Calculated properties

When α-stannous oxide is calculated with r²SCAN+U+rVV10, the cell volume per atom is 17.2 A^3/atom. In experiments on it, the volume is 18.13 Å³/atom (296 K, diffraction).
We ran r²SCAN+U on MnCrBO4 in Pnma and found that its rigidity modulus is 86 GPa and its modulus of elasticity in tension is 220 GPa.
We ran r²SCAN on Ba3 O5 Zr1 in C2/m and found that its net magnetization is 0.00 μB/atom.
When Ga4 N5 Y1 in Cmc2_1 is calculated with r²SCAN, the net magnetization is 0.00 μB/atom.
When HgTe in P-3m1 is calculated with r²SCAN+rVV10, the net magnetization is 0.00 μB/atom.
We ran r²SCAN+rVV10 on Au2 Co1 Te5 in P2/m (remark: the magnetic order is undecided) and found that its largest atomic magnetic moment is 0.13 μ_B, its magnetization is 0.00 T, its abs((N_↑ − N_↓)/(N_↑ + N_↓)) at EF is 16 % and its ferromagnetic stabilization energy relative to the lowest competing magnetic order is -2 meV per magnetic atom.
We ran GW (G₀W₀@HSE06) on Cl1 F2 Na1 in R-3m and found that its calculated energy band gap is 7.44 eV.
We ran r²SCAN on Co1 Ge1 Sr1(110) in I4_1md and found that its WF is 3.19 eV.
When Mn3Pd2Ga in C2/m is calculated with r²SCAN, the spin-spiral energy gain over the lowest collinear state is 0.0 meV per magnetic atom, the spin-spiral rotation angle per unit length is 0 ° per nm and the deviation from collinearity of the nearest mutually rotated spins in the spin spiral is 0.00 degrees.
When Sc3InN4 in Pm-3m is calculated with r²SCAN, the calculated energy band gap is 0.81 eV.
We ran r²SCAN on Co2In2Si3 in R-3m and found that its cell volume per atom is 16.2 A^3/atom.
When Mg1 N4 Ti2 V1 in I-4m2 is calculated with GGA-PBEsol, the bulk modulus B0 is 264 GPa.
When Be1 Cl4 Yb1 in Pnna is calculated with DD-r²SCANH with spin-orbit coupling, the bandgap difference (lowest direct − fundamental, DD-r2SCANH) is 0.00 eV.
When tricarbon disulfide in Cmce is calculated with r²SCAN+rVV10, the E_form is 0.66 eV per atom.
When magnesium dimolybdate in P2_1/c is calculated with HSE, the calculated smallest direct gap is 5.05 eV.
We ran r²SCAN on O5 Ru1 Sr1 in Cc and found that its mass density is 3.93 g/cc, its energy relative to the most stable decomposition products is 199 meV per atom and its E_coh per atom is 4.54 eV per atom.
We ran r²SCAN on Co3 N4 Zn1 in P-43m (remark: the magnetic order is undecided) and found that its largest atomic magnetic moment is 1.70 μ_B, its magnetization is 0.00 T, its abs((N_↑ − N_↓)/(N_↑ + N_↓)) at EF is 0.00 % and its ferromagnetic stabilization energy relative to the lowest competing magnetic order is -41 meV per magnetic atom.
We ran r²SCAN on ordered Sc0.2Ga0.8N in Cmc2_1 and found that its cell volume per atom is 11.9 A^3/atom.
We ran r²SCAN on Cu1 Hf1 O6 Y2 in Pmc2_1 (remark: the magnetic order is undecided) and found that its largest atomic magnetic moment is 0.65 μ_B, its magnetization is 0.09 T and its ferromagnetic stabilization energy relative to the lowest competing magnetic order is -1 meV per magnetic atom.
When B6 Co6 Cr1 Mn4 V1 in Pmm2 is calculated with r²SCAN, the mass density is 7.36 g/cc, the energy relative to the most stable decomposition products is 31 meV per atom, the E_coh per atom is 5.18 eV per atom and the D(EF) is 0.36 per eV per atom.
When B1 Mo1 N1 Zr1 in Cmcm is calculated with r²SCAN, harmonic, the r2SCAN-calculated lowest optical vibrational frequency at Γ (minus sign for imaginary modes) is 145 1/cm, the highest optical phonon frequency at the Gamma point calculated with r2SCAN without LO/TO splitting is 640 1/cm, the lowest phonon frequency at cell-doubling wave vectors from r2SCAN (negative values denote imaginary modes) is 78 1/cm, the wavenumber of the largest imaginary mode at the r²SCAN level (written as negative, 0 if absent) is 0 1/cm, the maximum phonon energy ħω_max (r²SCAN) is 680 1/cm and the mode-averaged phonon frequency ω_avg from the r2SCAN meta-GGA is 383 1/cm.
When Lu2Ta5V3Fe20 in I-4m2 is calculated with r²SCAN, the cell volume per atom is 13.6 A^3/atom.
When MnFeGa2 in Pmmn is calculated with r²SCAN, the largest atomic magnetic moment is 3.35 μ_B, the magnetization is 0.00 T, the abs((N_↑ − N_↓)/(N_↑ + N_↓)) at EF is 0.00 % and the ferromagnetic stabilization energy relative to the lowest competing magnetic order is -49 meV per magnetic atom.
When Ga1 N6 Ta3 in C2 is calculated with r²SCAN, the cell volume per atom is 12.4 A^3/atom.
When Al1 In1 O4 Sr1 in Pnma is calculated with r²SCAN+rVV10, the net magnetization is 0.00 μB/atom.
When Mo5 Ni1 P2 in Fmmm is calculated with r²SCAN+rVV10, the net magnetization is 0.00 μB/atom.
We ran r²SCAN on Ba2 K1 Mo1 Nb2 O9 in P-3m1 and found that its cell volume per atom is 13.4 A^3/atom.
When ordered VW0.5Mo0.5 in F-43m is calculated with r²SCAN, the rigidity modulus is 64 GPa and the modulus of elasticity in tension is 176 GPa.
We ran r²SCAN+U on Sr3NiO4 in C2/m and found that its mass density is 5.38 g/cc and its energy relative to the most stable decomposition products is 52 meV per atom.
When LuFeSi2 in Cmcm is calculated with r²SCAN, the E_form is -0.54 eV per atom.
We ran r²SCAN+rVV10 on Fe3TaSe5 in Pm and found that its E_form is -0.53 eV per atom.
We ran r²SCAN+rVV10 on Au1 Cr1 Ge1 Te5 in Pm and found that its largest atomic magnetic moment is 3.11 μ_B, its magnetization is 0.00 T, its abs((N_↑ − N_↓)/(N_↑ + N_↓)) at EF is 0.00 % and its ferromagnetic stabilization energy relative to the lowest competing magnetic order is -41.1 meV per magnetic atom.